DFT results

MACE-MPA-0 (machine-learned potential) run on ordered Cd₀.₅Hg₀.₅S in P4̄m2, -1% uniaxial strain parallel to [110] finished: mean atomic volume = 26.7 Å³ per atom
AM05 run on Hg₂Cd₂S₃Se in P3m1 finished: mean atomic volume = 26.3 Å³ per atom
DFT (r2SCAN) run on NaAuTe in P4/nmm finished: mean atomic volume = 25.1 Å³ per atom; vs experimental value: NaAuTe (P63/mmc): volume = 25.54 Å³/atom (diffraction)
DFT (LDA) run on CuAlTe2 in Amm2 finished: mean atomic volume = 23.7 Å³ per atom
DFT (PBEsol) run on Fe2ZrSi2 in I4/mmm, +1.2% biaxial strain in the (001) plane finished: mean atomic volume = 13.7 Å³ per atom
r2SCAN+rVV10 run on SnZnS2 in Pm, +1% uniaxial strain along [100] finished: mean atomic volume = 25.7 Å³ per atom
SevenNet-0+D3(BJ) (machine-learned potential) run on ordered Sb₂S₁.₅Te₁.₅ in C2/m, -1.2% uniaxial strain parallel to [001] finished: mean atomic volume = 28.1 Å³ per atom
PET-OMAD-S (machine-learned potential) run on orthorhombic PdSi finished: mean atomic volume = 14.5 Å³ per atom; vs experimental value: volume = 14.51 Å³/atom (diffraction)
revPBE run on PdAuSn₈ in C222 finished: mean atomic volume = 26.5 Å³ per atom
DFT (PBEsol) run on ordered Sn₀.₇₅Si₀.₂₅O₂ in P2/m finished: mean atomic volume = 11.1 Å³ per atom
r2SCAN+rVV10 run on CrSe₂ in P6₃/mmc, biaxial ε∥ = +2%, (0001) plane finished: mean atomic volume = 19.5 Å³ per atom
DFT (r2SCAN) run on α-Ti in P6₃/mmc, biaxial ε∥ = -2.4%, (0001) plane finished: mean atomic volume = 16.8 Å³ per atom; vs experimental value: unstrained Ti (P63/mmc): volume = 17.64 Å³/atom (diffraction)
DFT (PBE) run on Zn₄SSeTe₂ in Pm, pressurized to 1.5 GPa finished: mean atomic volume = 24.7 Å³ per atom
DFT (PBEsol) run on BaCaHfZrO6 in Pmmm, at 9 GPa finished: mean atomic volume = 13.4 Å³ per atom
DFT (r2SCAN) run on HfSnO₄ in P4/mmm finished: mean atomic volume = 10.8 Å³ per atom
r2SCAN+rVV10 run on CdSnSe₂ in P4mm finished: mean atomic volume = 27.3 Å³ per atom
DFT (r2SCAN) run on rhombohedral BaTiO₃ in R3m finished: mean atomic volume = 13.0 Å³ per atom; vs experimental value: volume = 12.84 Å³/atom (diffraction)
DFT (r2SCAN) run on Hf₂N₂O in Cc finished: mean atomic volume = 12.4 Å³ per atom
DFT (PBEsol) run on A15 Nb₃Au finished: mean atomic volume = 17.5 Å³ per atom; vs experimental value: volume = 17.73 Å³/atom (diffraction)
DFT (LDA) run on WTeO₆ in P4/mmm, pressurized to 5 GPa finished: mean atomic volume = 13.2 Å³ per atom
r2SCAN+rVV10 run on AuAlTe2 in P-3m1 finished: mean atomic volume = 24.3 Å³ per atom
PET-OMAD-S (machine-learned potential) run on NbAs in P6̄m2 finished: mean atomic volume = 17.1 Å³ per atom; vs experimental value: NbAs (I41md): volume = 17.39 Å³/atom (diffraction)
DFT (PBEsol) run on In₂GaN₃ in I4/mmm finished: mean atomic volume = 11.7 Å³ per atom
DFT (PBE) run on PbGeO₂ in Cmc2₁ finished: mean atomic volume = 17.5 Å³ per atom
DFT (r2SCAN) run on wurtzite CdS finished: mean atomic volume = 25.3 Å³ per atom; vs experimental value: volume = 25.12 Å³/atom (diffraction)
DFT (PBEsol) run on MgZrRuSn in F-43m finished: mean atomic volume = 18.1 Å³ per atom
rSCAN run on MoP in P-6m2, at 5 GPa finished: mean atomic volume = 14.1 Å³ per atom; vs experimental value: MoP (P-6m2) at ambient pressure: volume = 14.35 Å³/atom (diffraction)
DFT (PBE) run on TaNbV₂O₁₀ in Pm finished: mean atomic volume = 16.1 Å³ per atom
PET-OMAD-S (machine-learned potential) run on Ga₂NP in P4̄m2 finished: mean atomic volume = 15.4 Å³ per atom
vdW-DF-C09 run on 2H-NbTe2 in P63/mmc finished: mean atomic volume = 26.6 Å³ per atom; vs experimental value: NbTe2 (C2/m): volume = 26.20 Å³/atom (diffraction)
rev-vdW-DF2 run on Mo₃SnS₈ in P6̄m2 finished: mean atomic volume = 19.0 Å³ per atom
DFT (PBEsol) run on aktashite (Cu₆Hg₃As₄S₁₂) finished: mean atomic volume = 19.8 Å³ per atom; vs experimental value: volume = 20.31 Å³/atom (diffraction)